Simulation summary

Task: estimate the GW (G0W0 from r²SCAN) result for ScOBr [Pmmn].
Answer: calculated E$_{gap}$ 6.31 eV

Q: What does HSE give for Cu$_2$ZrSeS$_2$ [Pmma]?
A: The calculated E$_{gap}$ is 0.79 eV.

Task: estimate the HSE result for CsAu$_3$S$_2$ [P$\bar{3}$m1].
Answer: calculated E$_{gap}$ 2.62 eV

Task: estimate the DD-r²SCANH with spin-orbit coupling result for rhombohedral potassium iodate.
Answer: calculated E$_{gap}$ 4.62 eV
In experiments on KIO3 (P1), the optical gap is 4.02 eV (single crystal, 298 K, optical absorption edge).

Q: What does HSE give for tritellurium dichloride [P2/c]?
A: The calculated E$_{gap}$ is 1.62 eV.
Experimentally, Te3Cl2 (P21/c) has a band gap of 1.52 eV.

Q: What does HSE give for CaSb$_2$S$_3$I$_2$ [C2/m]?
A: The calculated E$_{gap}$ is 2.01 eV.

Task: estimate the HSE result for Tl$_2$GeI$_4$ [P$\bar{6}$2m].
Answer: calculated E$_{gap}$ 2.33 eV

Task: estimate the HSE result for LuBiTe3 [R3m].
Answer: calculated E$_{gap}$ 1.46 eV